First-principles data

According to PET-MAD, harmonic (on a structure that the potential relaxed and DFT didn't), cubic OsBaCs2O6 [Fm-3m] has a lowest Γ-point optical phonon frequency from a machine-learned potential (negative if imaginary) of 79 cm^-1, a ML-potential frequency of the top Gamma-point phonon excluding the LO shift of 809 cm^-1, a phonon ω_min over cell-doubling q (ML potential, < 0 if imaginary) of 57 cm^-1, a wavenumber of the largest imaginary mode from a machine-learned force field (written as negative, 0 if absent) of 0 cm^-1, a highest phonon frequency from a machine-learned interatomic potential of 809 cm^-1 and an average phonon frequency from a machine-learning interatomic potential of 270 cm^-1.
At the PET-OMat, harmonic (on a structure that the potential relaxed and DFT didn't) level, MnB2O4 [I-4] shows a lowest Γ-point optical phonon frequency from a machine-learned potential (negative if imaginary) of 171 cm^-1, a ML-potential frequency of the top Gamma-point phonon excluding the LO shift of 958 cm^-1, a phonon ω_min over cell-doubling q (ML potential, < 0 if imaginary) of 68 cm^-1, a wavenumber of the largest imaginary mode from a machine-learned force field (written as negative, 0 if absent) of 0 cm^-1, a highest phonon frequency from a machine-learned interatomic potential of 1133 cm^-1 and an average phonon frequency from a machine-learning interatomic potential of 570 cm^-1.
At the a learned potential, harmonic, on a structure that the potential relaxed and DFT didn't level, tetragonal CdBa3ON2 [P4/mmm] shows a lowest Γ-point optical phonon frequency from a machine-learned potential (negative if imaginary) of 64 cm^-1, a ML-potential frequency of the top Gamma-point phonon excluding the LO shift of 556 cm^-1, a phonon ω_min over cell-doubling q (ML potential, < 0 if imaginary) of 30 cm^-1, a wavenumber of the largest imaginary mode from a machine-learned force field (written as negative, 0 if absent) of 0 cm^-1, a highest phonon frequency from a machine-learned interatomic potential of 608 cm^-1 and an average phonon frequency from a machine-learning interatomic potential of 186 cm^-1.
When Pb3O4 (minium, P42/mbc) is measured, the highest zone-centre phonon is 548 cm⁻¹ (powder, 295 K, micro-Raman). At the PET-MAD, harmonic (on a structure that the potential relaxed and DFT didn't) level, orthorhombic Pb3O4 [Pbam] shows a lowest Γ-point optical phonon frequency from a machine-learned potential (negative if imaginary) of 41 cm^-1, a ML-potential frequency of the top Gamma-point phonon excluding the LO shift of 527 cm^-1, a phonon ω_min over cell-doubling q (ML potential, < 0 if imaginary) of 24 cm^-1, a wavenumber of the largest imaginary mode from a machine-learned force field (written as negative, 0 if absent) of 0 cm^-1, a highest phonon frequency from a machine-learned interatomic potential of 532 cm^-1 and an average phonon frequency from a machine-learning interatomic potential of 240 cm^-1.
At the PET-MAD, harmonic (on a structure that the potential relaxed and DFT didn't) level, ZrNI [P21/m] shows a lowest Γ-point optical phonon frequency from a machine-learned potential (negative if imaginary) of 9 cm^-1, a ML-potential frequency of the top Gamma-point phonon excluding the LO shift of 658 cm^-1, a phonon ω_min over cell-doubling q (ML potential, < 0 if imaginary) of 6 cm^-1, a wavenumber of the largest imaginary mode from a machine-learned force field (written as negative, 0 if absent) of 0 cm^-1, a highest phonon frequency from a machine-learned interatomic potential of 732 cm^-1 and an average phonon frequency from a machine-learning interatomic potential of 268 cm^-1.
According to PET-MAD, harmonic (on a structure that the potential relaxed and DFT didn't), hexagonal WAcLuO6 [P6_322] has a lowest Γ-point optical phonon frequency from a machine-learned potential (negative if imaginary) of 61 cm^-1, a ML-potential frequency of the top Gamma-point phonon excluding the LO shift of 771 cm^-1, a phonon ω_min over cell-doubling q (ML potential, < 0 if imaginary) of 35 cm^-1, a wavenumber of the largest imaginary mode from a machine-learned force field (written as negative, 0 if absent) of 0 cm^-1, a highest phonon frequency from a machine-learned interatomic potential of 775 cm^-1 and an average phonon frequency from a machine-learning interatomic potential of 325 cm^-1.
At the a learned potential, harmonic, on a structure that the potential relaxed and DFT didn't level, C7H12N2Cl2 [C2/m] shows a lowest Γ-point optical phonon frequency from a machine-learned potential (negative if imaginary) of -21 cm^-1, a ML-potential frequency of the top Gamma-point phonon excluding the LO shift of 3174 cm^-1, a phonon ω_min over cell-doubling q (ML potential, < 0 if imaginary) of -38 cm^-1, a wavenumber of the largest imaginary mode from a machine-learned force field (written as negative, 0 if absent) of -38 cm^-1 and a highest phonon frequency from a machine-learned interatomic potential of 3174 cm^-1.
According to PET-MAD, harmonic (on a structure that the potential relaxed and DFT didn't), tetragonal Li3CsCl4 [I-4m2] has a lowest Γ-point optical phonon frequency from a machine-learned potential (negative if imaginary) of 59 cm^-1, a ML-potential frequency of the top Gamma-point phonon excluding the LO shift of 401 cm^-1, a phonon ω_min over cell-doubling q (ML potential, < 0 if imaginary) of 28 cm^-1, a wavenumber of the largest imaginary mode from a machine-learned force field (written as negative, 0 if absent) of 0 cm^-1, a highest phonon frequency from a machine-learned interatomic potential of 414 cm^-1 and an average phonon frequency from a machine-learning interatomic potential of 190 cm^-1.
At the PET-MAD, harmonic (on a structure that the potential relaxed and DFT didn't) level, hexagonal NbTaBaO6 [P-6c2] shows a lowest Γ-point optical phonon frequency from a machine-learned potential (negative if imaginary) of -45 cm^-1, a ML-potential frequency of the top Gamma-point phonon excluding the LO shift of 747 cm^-1, a phonon ω_min over cell-doubling q (ML potential, < 0 if imaginary) of -42 cm^-1, a wavenumber of the largest imaginary mode from a machine-learned force field (written as negative, 0 if absent) of -45 cm^-1 and a highest phonon frequency from a machine-learned interatomic potential of 764 cm^-1.
At the a learned potential, harmonic, on a structure that the potential relaxed and DFT didn't level, monoclinic AgLi3KBr5 [P2_1] shows a lowest Γ-point optical phonon frequency from a machine-learned potential (negative if imaginary) of 22 cm^-1, a ML-potential frequency of the top Gamma-point phonon excluding the LO shift of 360 cm^-1, a phonon ω_min over cell-doubling q (ML potential, < 0 if imaginary) of -7 cm^-1 and a highest phonon frequency from a machine-learned interatomic potential of 375 cm^-1.